When Mg4Nb2O9 (P-3c1) is measured, the formation enthalpy is -4424 kJ/mol, or -3.057 eV/atom (powder, DSC heat of reaction of MgO with Nb2O5).
Q: What does DFT-r2SCAN give for Mg4Nb2O9 (P-3c1)?
A: The E_form is -3.00 eV per atom.